[PBEsol] Ag3Sn (No. 221): volume = 18.2 Å³ per atom; vs experimental value: Ag3Sn (Pmmn): volume 18.49 Å³/atom (diffraction)
[PET-OMAD-S (machine-learned potential)] fcc indium: volume = 25.6 Å³ per atom; vs experimental value: In (I4/mmm): volume 26.02 Å³/atom (diffraction)
[LDA] lithium zirconium nitride (Li2ZrN2) (No. 164), +0.8% biaxial strain in the (0001) plane: volume = 9.8 Å³ per atom
[r2SCAN] B2 ScAg: volume = 19.9 Å³ per atom; vs experimental value: volume 19.86 Å³/atom (diffraction)
[GFN1-xTB (tight binding)] cubic boron arsenide (No. 216), +3.6% uniaxial strain along [111]: volume = 13.4 Å³ per atom; vs experimental value: unstrained BAs (F-43m): volume 13.63 Å³/atom (diffraction)
[PBEsol] bcc tin (No. 229): volume = 26.0 Å³ per atom; vs experimental value: Sn (I41/amd): volume 27.06 Å³/atom (298 K, diffraction)
[PET-OMAD-S (machine-learned potential)] ScAl2N3 (No. 156): volume = 11.7 Å³ per atom
[Stillinger-Weber (force field)] CdZnTe2 (P-4m2): volume = 31.1 Å³ per atom
[PBEsol] MoAl2 (No. 191): volume = 14.9 Å³ per atom
[PET-MAD-S 1.6+D3(BJ) (machine-learned potential)] cadmium chloride (CdCl2) (No. 166), at 6 GPa: volume = 21.3 Å³ per atom; vs experimental value: CdCl2 (R-3m) at ambient pressure: volume 24.94 Å³/atom (diffraction)
[PBEsol] TiRu2Cu (No. 123): volume = 13.2 Å³ per atom
[LDA] GaAl2Sb3 (No. 156): volume = 28.2 Å³ per atom
[PET-MAD-S 1.6 (machine-learned potential)] V (Im-3m), +0.5% biaxial strain in the (001) plane: volume = 13.5 Å³ per atom; vs experimental value: unstrained V (Im-3m): volume 13.88 Å³/atom (diffraction)
[SevenNet-0 (machine-learned potential)] ScLiS2 (No. 156): volume = 19.7 Å³ per atom
[CHGNet 0.3.0 (machine-learned potential)] AlB2-type scandium diboride (No. 191), +0.8% biaxial strain in the (10-10) plane: volume = 10.2 Å³ per atom; vs experimental value: unstrained ScB2 (P6/mmm): volume 10.08 Å³/atom (diffraction)
[GFN1-xTB (tight binding)] InAl3As4 (No. 215): volume = 22.6 Å³ per atom
[PBEsol] SrAlGeH (No. 156): volume = 18.7 Å³ per atom
[PET-OMat-S (machine-learned potential)] CaZn2P2 (No. 164): volume = 19.4 Å³ per atom; vs experimental value: volume 19.31 Å³/atom (diffraction)
[LAK] CuAu-ordered InGaSb2: volume = 34.1 Å³ per atom
[PBEsol] PtCu2 (No. 139): volume = 12.6 Å³ per atom
[LDA] wurtzite GaN (P63mc), -2% uniaxial strain along [0001]: volume = 11.1 Å³ per atom; vs experimental value: unstrained GaN (P63mc): volume 11.52 Å³/atom (diffraction)
[CHGNet 0.3.0 (machine-learned potential)] fluorite-type nickel disilicide, at 5 GPa: volume = 12.7 Å³ per atom; vs experimental value: NiSi2 (Fm-3m) at ambient pressure: volume 13.17 Å³/atom (diffraction)
[PBEsol] B2 ruthenium aluminide (No. 221): volume = 13.2 Å³ per atom; vs experimental value: volume 13.39 Å³/atom (diffraction)
[r2SCAN] LaNi2P2 (No. 139): volume = 15.4 Å³ per atom; vs experimental value: volume 15.47 Å³/atom (diffraction)
[PBE] rocksalt titanium nitride (No. 225), -2.4% uniaxial strain along [110]: volume = 9.5 Å³ per atom; vs experimental value: unstrained TiN (Fm-3m): volume 9.51 Å³/atom (diffraction)
[MACE-MPA-0 (machine-learned potential)] Cu (Fm-3m), -2.4% biaxial strain in the (001) plane: volume = 11.9 Å³ per atom; vs experimental value: unstrained Cu (Fm-3m): volume 11.60 Å³/atom (diffraction)
[WC] CdZnS2 (No. 156): volume = 21.8 Å³ per atom
[LDA] TiRu (No. 166): volume = 13.8 Å³ per atom; vs experimental value: TiRu (Pm-3m): volume 14.42 Å³/atom (diffraction)
[SevenNet-l3i5 (machine-learned potential)] D022-TiGa3, +0.5% biaxial strain in the (001) plane: volume = 16.0 Å³ per atom; vs experimental value: unstrained TiGa3 (I4/mmm): volume 15.67 Å³/atom (diffraction)
[PET-OMAD-S (machine-learned potential)] bcc tantalum: volume = 17.7 Å³ per atom; vs experimental value: volume 18.06 Å³/atom (diffraction)
[LDA] body-centered cubic rubidium, -1.6% biaxial strain in the (001) plane (remark: doubtful: the k-mesh, or the interpolation on it, may be too coarse): volume = 78.9 Å³ per atom; vs experimental value: unstrained Rb (Im-3m): volume 88.14 Å³/atom (77 K, diffraction)
[r2SCAN] Ti4CN3 (No. 123): volume = 9.6 Å³ per atom